{"compound": "HgSrPBr", "space_group": "Pmm2, #25", "method": "DFT (PBE)", "calculated widest band gap in the vicinity of the Fermi level [eV]": 0.894, "calculated energy separation between the highest filled and lowest empty states [eV]": 0.894}
{"compound": "Sn", "space_group": "Imma, #74", "system": "(100) slab, 8.6 Å film", "method": "DFT (PBEsol)", "calculated electronic band gap [eV]": 0.00, "observed": "bulk Sn (α, Fd-3m): band gap 0.0 eV (0 K)"}
{"compound": "ZnMg2Cd3S4Se2", "space_group": "P3m1, #156", "method": "DFT-LDA", "average volume per atom [Å3/atom]": 23.9}
{"compound": "ZrTiPt2Te8", "space_group": "P2/m", "method": "rev-vdW-DF2", "incompressibility [GPa]": 39}
{"compound": "SnCdNa2Se4", "space_group": "C2/m, #12", "system": "(010) slab, 4.0 Å film", "method": "PBE0@PBE", "calculated minimum vertical band gap [eV]": 3.649}
{"compound": "MgGeN2", "space_group": "P3m1, #156", "method": "DFT (PBEsol)", "shear modulus (VRH average) [GPa]": 70.87, "Hill-averaged Young's modulus [GPa]": 182.0, "elastic constant C11 [GPa]": 253.9, "elastic constant C12 [GPa]": 99.97, "elastic constant C13 [GPa]": 69.88, "elastic constant C33 [GPa]": 275.0}
{"compound": "ZrHfGe2S2", "space_group": "P4mm, #99", "method": "PET-MAD-S 1.6 (machine-learned potential)", "incompressibility [GPa]": 123}
{"compound": "Sn8AuPd", "space_group": "C222, #21", "system": "(010) slab, 5.9 Å film", "method": "DFT (PBEsol)", "remark": "doubtful: it includes the strain energy of another functional's geometry", "surface formation energy [J/m2]": 0.33}
{"compound": "SnCdSb2", "space_group": "R3m, #160", "method": "DFT (PBEsol)", "DOS within ~0.4 eV of EF [states/eV per atom]": 0.235}
{"compound": "VZrS4", "system": "2D sheet", "method": "DFT (PBEsol)", "E_vac − EF [eV]": 5.77}
{"compound": "CoGa", "system": "(110) film, about 12 Å thick", "method": "DFT (PBE)", "unit-cell edge length a [angstrom]": 2.891, "unit-cell parameter b [angstrom]": 4.088, "avg. NN distance rNN [angstrom]": 2.457, "vertical height h between the lowest and highest atoms [angstrom]": 10.56}
{"compound": "Al2GaBP4", "space_group": "Pm, #6", "method": "GFN1-xTB (tight binding)", "average volume per atom [Å3/atom]": 19.2}
{"compound": "3R-ZrCl2", "method": "PBE+D3(BJ)", "average volume per atom [Å3/atom]": 20.9, "observed": "volume 21.33 Å³/atom (diffraction)"}
{"compound": "AlLiS2", "space_group": "R3m, #160", "method": "HSE06@PBE", "calculated minimum vertical band gap [eV]": 2.588}
{"compound": "Si3CGe2", "space_group": "P3m1", "system": "neutral Cu interstitial, 24-atom cell, from the pure elements", "method": "PET-MAD-S 1.6 (machine-learned potential)", "ΔEf [eV]": 1.11}
{"compound": "SnRb2F6", "space_group": "P-3m1, #164", "system": "(10-10) slab, 16.1 Å film", "method": "PET-MAD-S 1.6 (machine-learned potential)", "surface formation energy [J/m2]": 0.25}
{"compound": "TaLuO4", "space_group": "Pc, #7", "system": "(010) slab, 5.1 Å film", "method": "DFT (PBE)", "surface formation energy [J/m2]": 0.75}
{"compound": "In2TeSe", "space_group": "Cm", "system": "sheet, 1 layer", "method": "r2SCAN+D3(BJ)", "avg. NN distance rNN [angstrom]": 2.700, "vertical height h between the lowest and highest atoms [angstrom]": 5.715, "unit-cell edge length a [angstrom]": 4.171, "unit-cell parameter b [angstrom]": 7.188}
{"compound": "Cd2SSe", "space_group": "P3m1, #156", "system": "substitutional magnesium impurity at the cadmium site (site 3 of 6), 1 in 18", "method": "PW91", "calculated widest band gap in the vicinity of the Fermi level [eV]": 0.838, "calculated energy separation between the highest filled and lowest empty states [eV]": 0.838}
{"compound": "Re2C", "space_group": "P63/mmc", "system": "N substituting for C, 1 in 8", "method": "DFT (r2SCAN)", "unit-cell edge length a [angstrom]": 2.849, "unit-cell parameter c [angstrom]": 9.816, "⟨d⟩ from the doped site to its 6 NNs [angstrom]": 2.165, "ΔV_atom/V_atom [%]": -0.112}
{"compound": "PbSi3C3Sn", "system": "neutral carbon vacancy (site 1 of 3) in a sheet, 32-atom cell", "method": "PBE+D3", "remark": "doubtful", "DOS within ~0.4 eV of EF [states/eV per atom]": 0.121}
{"compound": "Si4Ge3C", "space_group": "P-43m, #215", "method": "DFT (r2SCAN)", "DOS within ~0.4 eV of EF [states/eV per atom]": 0.059}
{"compound": "wurtzite MgTe", "space_group": "P63mc, #186", "system": "(11-20) slab, 11.4 Å film", "method": "DFT (PBEsol)", "calculated electronic band gap [eV]": 2.62, "observed": "bulk MgTe (β, wurtzite, P63mc): band gap 3.49 eV (direct)"}
{"compound": "Ag2ScLi2", "space_group": "C2/m, #12", "method": "PET-OMAD-S (machine-learned potential)", "incompressibility [GPa]": 54}
{"compound": "Mg3HgSTe3", "space_group": "P3m1", "method": "PET-MAD-S 1.6 (machine-learned potential)", "average volume per atom [Å3/atom]": 31.2}
{"compound": "AsNbS4", "space_group": "Cm, #8", "system": "2D sheet, 2 layers", "method": "DFT (PBEsol)", "remark": "doubtful", "DOS within ~0.2 eV of EF [states/eV per atom]": 0.159}
{"compound": "quartz (SiO2)", "space_group": "P3121, #152", "system": "neutral oxygen vacancy, 27-atom cell, Si-rich", "method": "DFT (PBE)", "ΔEf [eV]": 1.13}
{"compound": "In5GaAl4P10", "space_group": "Pm", "method": "DFT (PBEsol)", "average distance from Ga to its 4 nearest neighbors [angstrom]": 2.379, "average distance from In to its 4 nearest neighbors [angstrom]": 2.512}
{"compound": "Li4GeS3O", "space_group": "Cmc21", "system": "Al substituting for Ge, 1 in 4", "method": "r2SCAN+rVV10", "remark": "doubtful", "net spin magnetic moment per cell [μB]": 0.331, "largest on-site spin moment [μB]": 0.043}
{"compound": "TaZrC2", "space_group": "P4/mmm, #123", "method": "DFT (PBE)", "remark": "doubtful: it includes the strain energy of another functional's geometry", "ΔE_mix vs. Fm-3m TaC and Fm-3m ZrC [meV per atom]": -4.643}
{"compound": "NaCuAs", "space_group": "P63/mmc", "system": "(11-20) surface, 6.1 Å film", "method": "DFT (r2SCAN)", "remark": "doubtful: it includes the strain energy of another functional's geometry", "surface formation energy [J/m2]": 0.88}
{"compound": "PbSrCs2F6", "space_group": "Fm-3m, #225", "method": "DFT (PBE)", "incompressibility [GPa]": 39}